Computed values

According to rVV10, TiNiSb (F-43m) has a net magnetic moment of 0.0 μB/atom. In experiments on V (Im-3m), the shear modulus is 46.9 GPa (293 K, isotropic aggregate), the Young's modulus is 130 GPa (bcc), the Poisson's ratio is 0.365 (isotropic mean value), the C11 is 228 GPa (single crystal) and the C12 is 119 GPa (single crystal, 300 K). According to RPBE, vanadium metal (V) (Im3̄m) has an isotropic shear modulus of 36.1 GPa, an isotropic Young's modulus of 101 GPa, an isotropic Poisson's ratio of 0.403, an elastic constant C11 of 253 GPa, an elastic constant C12 of 134 GPa and an elastic constant C13 of 134 GPa. Experiment gives Ag8SnSe6 (Pmn21) a formation enthalpy of -320.4 kJ/mol (298 K, EMF). According to GGA-PBE, Ag₈SnSe₆ (Pmn2₁) (remark: it relaxed far from the starting structure) has a formation energy of -0.2 eV/atom. Experimentally, LiF (Fm-3m) has a zone-centre TO phonon of 307 cm⁻¹ (cubic). At the optB86b-vdW level, rock-salt lithium fluoride shows a TO phonon at Γ of 306 cm⁻¹. Measurements on CuMnO2 (C2/m) find a = 5.592, b = 2.883, c = 5.892 Å (on the paper's own axes). At the r²SCAN level, CuMnO₂ (C2/m) shows a lattice constant a of 5.592 Å, a lattice constant b of 2.874 Å, a lattice constant c of 5.880 Å and a cell angle β of 104.10 degrees. When CePt (Cmcm) is measured, the volume is 23.78 Å³/atom (diffraction). According to LDA, CePt (Cmcm) has a volume of 22 Å³/atom. When LiYF4 (I41/a) is measured, the shear modulus is 32 GPa, the Young's modulus is 76 GPa (laser rod material), the Poisson's ratio is 0.33 (tetragonal), the C11 is 121 GPa (tetragonal, single crystal, 298 K), the C12 is 60.9 GPa (single crystal) and the C13 is 52.6 GPa (single crystal). According to GGA-PBE, LiYF4 (I41/a) has an isotropic shear modulus of 32.6 GPa, an isotropic Young's modulus of 85.8 GPa, an isotropic Poisson's ratio of 0.316, an elastic constant C11 of 117 GPa, an elastic constant C12 of 49.3 GPa and an elastic constant C13 of 56.5 GPa. In the lab, Sb2Se3 (Pnma) shows a band gap of 1.2 eV (300 K). According to r2SCAN+rVV10 with independent particles and HSE06's gap, where absorption reaches 1 per μm, orthorhombic antimony(III) selenide (Pnma) (r2SCAN+rVV10 optimized structure) has a calculated optical gap of 1.50 eV. At the G₀W₀@r2SCAN, plus r2SCAN's shift by spin-orbit coupling level, Hg₇InS₆Cl₅ (P1̄) (r2SCAN+rVV10 optimized structure) shows a calculated least direct gap of 2.83 eV. In the lab, CsErZnTe3 (Cmcm) shows a volume of 35.01 Å³/atom (153 K, diffraction). According to GGA-PBE, CsErZnTe₃ (Cmcm) has a volume of 37 Å³/atom. At the HSE06+D3 level, RbOs2O6 (Fd-3m) shows a calculated least direct gap of 0.47 eV. As measured, HoIr2 (Fd-3m) has a volume of 17.51 Å³/atom (diffraction). At the AM05 level, HoIr₂ (Fd3̄m) shows a volume of 17 Å³/atom. In the lab, Ag3VO4 (C2/c) shows a = 10.188, b = 4.975, c = 10.201 Å (single crystal, 153 K, single-crystal X-ray diffraction, on the paper's own axes). According to B3LYP, silver orthovanadate (Ag₃VO₄) (C2/c) has a lattice constant a of 11.143 Å, a lattice constant b of 5.147 Å, a lattice constant c of 10.341 Å and a cell angle β of 118.18 degrees. In the lab, SiAs2 (Pa-3) shows a = 6.023 Å (diffraction). At the GGA-PBE level, pyrite-type silicon diarsenide (Pa3̄) shows a lattice constant a of 6.106 Å. At the vdW-DF3-opt2 level, caesium chromate (Cs₂CrO₄) (Pnma) shows a calculated band gap of 3.1 eV. In experiments on AgBiP2Se6 (R-3), the band gap is 1.4 eV (powder, 295 K, diffuse reflectance). At the r2SCANh level, AgBiP₂Se₆ (R3̄) (r2SCAN+rVV10 optimized structure) shows a calculated band gap of 2.1 eV. Experimentally, Gd3Ga5O12 (Ia-3d) has a bulk modulus of 171.9 GPa (garnet, single crystal, 298 K, Hill average of single-crystal constants, adiabatic, ultrasonic pulse). At the HSEsol level, Gd3Ga5O12 (Ia-3d) shows a bulk modulus of 183 GPa. Experimentally, Ag2Mo2O7 (P-1) has a = 6.095, b = 7.501, c = 7.681 Å (single crystal, single-crystal XRD, on the paper's own axes). According to GGA-PBEsol, triclinic disilver dimolybdate has a lattice constant a of 6.043 Å, a lattice constant b of 7.510 Å, a lattice constant c of 7.572 Å, a cell angle α of 112.09 degrees, a cell angle β of 92.03 degrees and a cell angle γ of 113.02 degrees. Measurements on CsBa2SnS4Cl (P21/c) find a volume of 30.44 Å³/atom (153 K, diffraction). At the LDA level, CsBa₂SnS₄Cl (P2₁/c) shows a volume of 29 Å³/atom. As measured, RbH2PO4 (Fdd2) has a volume of 13.04 Å³/atom (diffraction). According to AM05, RbH2PO4 (I-42d) has a volume of 14 Å³/atom. Experimentally, GaSb (F-43m) has a bulk modulus of 56.14 GPa (298 K, isothermal). At the optB86b-vdW level, zinc-blende gallium(III) antimonide shows a bulk modulus of 48 GPa. According to r2SCANh, NaBa₂Cu₃S₅ (C2/m) has a lattice constant a of 16.538 Å, a lattice constant b of 5.530 Å, a lattice constant c of 10.394 Å and a cell angle β of 98.48 degrees. In experiments on BaWO4 (I41/a), a = 5.61, c = 12.71 Å. At the GGA-PBEsol level, tetragonal barium tungsten oxide shows a lattice constant a of 5.605 Å and a lattice constant c of 12.555 Å. In the lab, Cs2Sb (Pnma) shows a = 15.985, b = 6.319, c = 10.995 Å (diffraction, on the paper's own axes). At the revPBE level, Cs2Sb (Pnma) (remark: it relaxed far from the starting structure) shows a lattice constant a of 17.052 Å, a lattice constant b of 6.693 Å and a lattice constant c of 11.513 Å. In experiments on EuBiW2O9 (Pnma), a = 32.295, b = 5.652, c = 3.985 Å (293 K, diffraction, on the paper's own axes). At the GGA-PBE level, EuBiW₂O₉ (Pnma) shows a lattice constant a of 32.993 Å, a lattice constant b of 5.738 Å and a lattice constant c of 4.009 Å. Experimentally, YCrO4 (I41/amd) has a volume of 13.17 Å³/atom (diffraction). At the LDA level, zircon-type yttrium chromate(V) shows a volume of 13 Å³/atom. According to revPBE, BaFeF₄ (Cmc2₁) (remark: in its own antiferromagnetic order) has a net magnetic moment of 0.0 μB/atom. Experiment gives ZnO (P63mc) a highest zone-centre phonon of 551.7 cm⁻¹ (single crystal, 10 K, inelastic neutron scattering). According to optB86b-vdW, wurtzite zinc(II) oxide (remark: without LO-TO splitting) has a highest zone-center phonon frequency of 525 cm-1. In experiments on AgGaS2 (I-42d), the formation enthalpy is -302.8 kJ/mol (298 K, EMF). At the LAK level, chalcopyrite AgGaS2 (I-42d) shows a formation energy of -0.7 eV/atom. Experimentally, SmScO3 (Pnma) has a static permittivity of 24 (capacitance at room temperature). According to r2SCAN+D4, orthorhombic perovskite samarium scandium oxide has a static dielectric constant of 23. Experiment gives Bi2Hg3S2Cl8 (C2/m) a = 12.938, b = 7.383, c = 9.261 Å (on the paper's own axes). At the vdW-DF3-opt2 level, Bi₂Hg₃S₂Cl₈ (C2/m) shows a lattice constant a of 13.046 Å, a lattice constant b of 7.428 Å, a lattice constant c of 9.298 Å and a cell angle β of 117.40 degrees. When NaSi3BO8 (P-1) is measured, the bulk modulus is 69.8 GPa (triclinic feldspar, B ordered in T1o, single crystal, 300 K, high-pressure single-crystal X-ray diffraction). According to revTPSS, NaSi3BO8 (P-1) has a bulk modulus of 66 GPa.